Calculated properties

When a neutral Al vacancy (site 2 of 4) in TiMoAl₄ [Amm2, No. 38] (biaxially strained by -1% in the (010) plane (ordered-cell indices), supercell of 36 atoms, chemical potentials of the pure elements) is calculated with DFT-LDA (remark: doubtful: it includes the strain energy of another functional's geometry), the defect formation energy is 1.70 eV.
When AlGa₃P₃As [Cm, No. 8] is calculated with GGA-PBEsol, the average distance between Ga and its 4 nearest neighbours is 2.379 Å and the average distance between Al and its 4 nearest neighbours is 2.392 Å.
We ran GGA-PBE on a (100) film of PdSi (about 11 Å thick, with Al for the outermost Si) and found that its N(E) within ~0.2 eV of EF is 0.468 states/eV per atom.
We ran r²SCAN on a (010)-oriented film of TiGeSi (thickness t ≈ 9 Å (ordered-cell indices), V substitution at the outermost Ge sites) (remark: doubtful) and found that its workfunction is 4.25 eV.
When HfZrSi₂(010) surface [Pmc2₁, No. 26] (t_film = 5.3 Å) is calculated with PW91, the N(E) within ~0.2 eV of EF is 1.058 states/eV per atom.
We ran rigid-ion Morse (force field) on LiNbO3-type zinc metagermanate [R3c, No. 161] and found that its cell volume per atom is 9.4 Å³/atom.
When TiGeSb [P4/nmm, No. 129] is calculated with GGA-PBEsol, the formation enthalpy is -0.51 eV atom⁻¹.
We ran MACE-MPA-0 (machine-learned potential) on HgZnTe2 [R3m] and found that its cell volume per atom is 33.3 Å³/atom.
When HfNbO₄ [Pmmn, No. 59] is calculated with PET-OMat-S (machine-learned potential), the cell volume per atom is 11.1 Å³/atom.
We ran GGA-PBEsol on Cu6GaSn [P-6m2] and found that its N(E) within ~0.4 eV of EF is 0.304 states/eV per atom.
We ran DFT-LDA on As at the Se position in Hg₃SeTe₂ [P3m1, No. 156] (substituted fraction x = 1/4) and found that its energy of substitution is 0.85 eV.
When Pb substituting for Ti (site 2 of 2) in ZrTi4N5 [C2/m] (1 in 12) is calculated with r²SCAN, the energy of substitution is 8.53 eV.
When HfZrTaVTe8 [P2/m] is calculated with PBE+D3(BJ), the magnetization M is 0.14 μB per atom.
When Ti at the Y position in rock-salt yttrium antimonide [Fm3̄m, No. 225] (substituted fraction x = 1/16) is calculated with PET-MAD-S 1.6 (machine-learned potential), the energy of substitution is 2.48 eV.
We ran B3LYP on MgS [P63mc] and found that its calculated largest eigenvalue gap in the neighborhood of the Fermi level is 4.988 eV and its calculated E_LUMO − E_HOMO is 4.988 eV.
When CuPt [P4/mmm, No. 123] is calculated with GGA-PBE, the Drude plasma energy ħω_p averaged over directions is 6.539 eV, the free-carrier plasma energy in the ab plane is 6.798 eV, the ħω_p,c is 5.989 eV, the (ρλ)_avg over directions is 6.964 10⁻¹⁶ Ω m², the product of resistivity and electron mean free path in the ab plane is 6.176 10⁻¹⁶ Ω m² and the c-axis resistivity–mean free path product is 9.349 10⁻¹⁶ Ω m².
When the (100) surface of SnGeO4 [Cmmm] (6.5 Å film) is calculated with PBE0@PBE, the calculated electronic band gap is 3.25 eV.
When α-gallium oxide(0001) surface (t_film = 13.4 Å) is calculated with GGA-PBEsol, the calculated Eg (direct) is 2.813 eV. Measurements on bulk Ga2O3 (α (corundum), R-3c) find a smallest direct gap of 5.3 eV.
We ran r²SCAN on a neutral Ge vacancy (next to 4 Ge) in Si₃Ge₅ [P4̄3m, No. 215] (32-atom simulation cell, Si-rich chemical potentials) and found that its defect formation energy is 3.22 eV.
We ran HSEsol on RbCuTe(100) surface [P4/nmm, No. 129] (t_film = 4.7 Å) and found that its IP is 2.99 eV.
We ran HSE03 on the (11-20) surface of TiSiC2 [P3m1] (6.5 Å film) and found that its IP is 4.46 eV.
We ran GGA-PBEsol on the (010) surface of MgV2O6 [C2/m] (5.2 Å film) and found that its electron affinity is 5.05 eV.
When TiPtSe₃Te [Pm, No. 6] is calculated with r2SCAN+D3(BJ), the unit-cell parameter a is 6.031 Å, the lattice constant b is 3.681 Å, the c-axis lattice parameter is 6.136 Å, the volumetric mass density is 7.404 g/cm³, the mean nearest-neighbor separation is 2.506 Å and the ∠(a, c) of the conventional cell is 90.57 degrees.
We ran GGA-PBEsol on a neutral Mo vacancy (next to 5 Ge and 5 Si) in W₂Mo₂Ge₃Si₅ [Pm, No. 6] (24-atom supercell) and found that its N(E) within ~0.4 eV of EF is 0.165 states/eV per atom.
We ran optB88-vdW on a freestanding sheet of tantalum diselenide (TaSe₂) [P6₃/mmc, No. 194] (number of layers: 3) and found that its N(E) within ~0.2 eV of EF is 0.831 states/eV per atom.
We ran WC on a (010)-oriented film of titanium monosilicide (TiSi) (thickness ~10 Å, Zr replacing the outermost Ti atoms) and found that its N(E) within ~0.2 eV of EF is 0.668 states/eV per atom.
We ran PET-OMAD-S (machine-learned potential) on In₄P₂AsSb [Pm, No. 6] and found that its cell volume per atom is 28.3 Å³/atom.
We ran GGA-PBEsol on a (001)-oriented film of TiAu₂ (~13 Å thick) and found that its unit-cell parameter a is 3.413 Å, its mean nearest-neighbor separation is 2.775 Å and its vertical height h between the lowest and highest atoms is 11.23 Å.
When FeCo₂(0001) surface [P3̄m1, No. 164] (t_film = 18.2 Å) is calculated with GGA-PBE, the magnetization M is 1.93 μB per atom.
When a (110) film of NaLaO2 (about 8 Å thick, with Sm for the outermost La) is calculated with GGA-PBE, the mean nearest-neighbor separation is 2.276 Å, the vertical height h between the lowest and highest atoms is 6.546 Å and the distance from a substituted site to the nearest host atom in the film is 2.172 Å.
We ran DFT-LDA on a (111) film of AuIn2 (about 11 Å thick, with Sn for the outermost In) and found that its workfunction is 4.46 eV.
We ran GGA-PBE on fcc cobalt and found that its N(E) within ~0.4 eV of EF is 1.129 states/eV per atom, its spin polarization near the Fermi level is -69.25 % and its largest on-site spin moment is 1.704 μ_B. In the lab, Co (cubic close-packed (fcc), nanocrystalline, Fm-3m) shows an ordered moment of 1.8 μB (film, 21.6 nm, for Co, 300 K, SQUID magnetometry).